formula	symmetry	case	experiment	functional	remark	result
Na2CuPS4	I-42m	-	-	GW (G0W0 from HSE06)	-	calculated band gap 3.17 eV
Cu$_{2}$ScNaCl$_{6}$	R$\bar{3}$, #148	-	-	HSEsol+SOC	-	elastic Debye temperature 217.3 K
ZnCN$_{2}$	C2/m, #12	-	ZnCN2 (I-42d): volume = 13.16 Å³/atom (293 K, diffraction)	PET-OMat-S (machine-learned potential)	-	volume 11.0 Å³/atom
In2LuAlS6	R3	on the lattice of Y2LuAlS6	-	DFT (PBEsol)	without LO-TO splitting	highest zone-center phonon frequency 317 cm-1
SnNiHf	P6$_{3}$/mmc, #194	-	-	DFT (PBEsol)	-	density of states within about 0.2 eV of the Fermi level 0.818 states/eV per atom; Drude plasma energy (mean over directions) 4.666 eV; Drude plasma energy (in the basal plane) 2.979 eV; Drude plasma energy (along c) 6.896 eV; resistivity times mean free path, ρλ (mean over directions) 9.629 10⁻¹⁶ Ω m²; resistivity times mean free path, ρλ (in the basal plane) 26.59 10⁻¹⁶ Ω m²
NiAs-type MgS	-	-	MgS (Fm-3m): refractive index = 2.268 (at 589 nm, 298 K)	HSE06+BSE	-	refractive index at 589 nm with excitons 2.507
Bi2O2Se	I4/mmm	-	-	hybrid DFT (HSE06)	-	calculated smallest direct gap 2.250 eV
Al$_{2}$B$_{4}$N$_{3}$P$_{3}$	C222, #21	-	-	DFT (PBEsol)	without LO-TO splitting	highest zone-center phonon frequency 895 cm-1
TaNb2W2Mo	Cmmm	-	-	MACE-MPA-0 (machine-learned potential)	-	shear modulus (Hill average) 87.48 GPa; Young's modulus (Hill average) 237.5 GPa; Poisson's ratio (Hill average) 0.357; longitudinal speed of sound in a polycrystal 5.386 km/s; transverse speed of sound in a polycrystal 2.539 km/s; elastic Debye temperature 331.3 K
Al$_{4}$InP$_{5}$	I$\bar{4}$, #82	-	-	DFT (r2SCAN)	without LO-TO splitting	highest zone-center phonon frequency 441 cm-1
ordered InGa0.5Al0.5O3	P-6m2, hexagonal	-	-	DFT (LDA)	-	hole mass (harmonic mean over directions) 1.792 m_e
rhombohedral FeLaO$_{3}$	-	under biaxial strain of +2.4% in the (0001) plane	unstrained FeLaO3 (orthorhombic perovskite, Pnma): saturation moment per atom = 0.0088 μB (single crystal, in a saturating field, weak ferromagnetic moment of canted antiferromagnet, bulk)	DFT (PBEsol)	-	net magnetic moment 0.62 μB/atom
chalcopyrite MgSiP$_{2}$	-	-0.75% uniaxial strain parallel to [001]	unstrained MgSiP2 (chalcopyrite, I-42d): a = 5.718 Å (298 K), density = 2.296 g/cm³ (X-ray)	DFT (r2SCAN)	-	lattice constant a 5.729 Å; lattice constant c 10.11 Å; density 2.289 g/cm³; mean distance to the nearest neighbour 2.322 Å; shortest distance from P to its first shell of neighbours 2.248 Å; longest distance from P to its first shell of neighbours 2.248 Å
HP-clinoenstatite MgSiO$_{3}$	-	under biaxial strain of -0.75% in the (001) plane	unstrained MgSiO3 (Pbca): volume = 10.40 Å³/atom (diffraction)	rigid-ion Morse (force field)	-	volume 10.9 Å³/atom
PtSnS$_{2}$Se$_{2}$	P$\bar{3}$m1, #164	under biaxial strain of -2% in the (0001) plane	-	HISS	-	calculated smallest direct gap 2.453 eV
SnHgLi$_{2}$SeTe$_{3}$	Cm, #8	-	-	DFT (r2SCAN)	doubtful	mean electron effective mass 0.14 m_e